{"formula": "hexagonal close-packed Tb", "xc": "rVV10", "cell volume per atom [Å3/atom]": 32.3, "measured": "volume 32.13 Å³/atom (diffraction)"}
{"formula": "malayaite (CaSnSiO5)", "xc": "optB88-vdW", "enthalpy of formation [eV atom⁻¹]": -2.73}
{"formula": "Ta4AlC3 MAX phase", "xc": "PET-OMat, harmonic, on a structure that the potential relaxed and DFT didn't", "remark": "without LO-TO splitting", "maximum zone-center phonon frequency (no LO-TO splitting) [cm-1]": 693, "measured": "highest zone-centre phonon 685 cm⁻¹ (α, highest Raman-active mode, E1g, Raman spectroscopy)"}
{"formula": "hcp Dy", "sg": "P6_3/mmc, #194", "xc": "PBEsol", "shear modulus of a randomly oriented polycrystal [GPa]": 26.1, "Young's modulus (isotropic average) [GPa]": 64.9, "ν (polycrystalline)": 0.244, "C11 [GPa]": 74.4, "C12 [GPa]": 21.1, "C13 [GPa]": 25.6, "measured": "shear modulus 25.5 GPa (polycrystal, 298 K), Young's modulus 61.4 GPa (α, hexagonal), Poisson's ratio 0.243 (derived from other measured elastic data), C11 74 GPa (single crystal), C12 26.16 GPa (α, hcp, single crystal, 298 K, adiabatic), C13 22.33 GPa (hexagonal, single crystal, 298 K)"}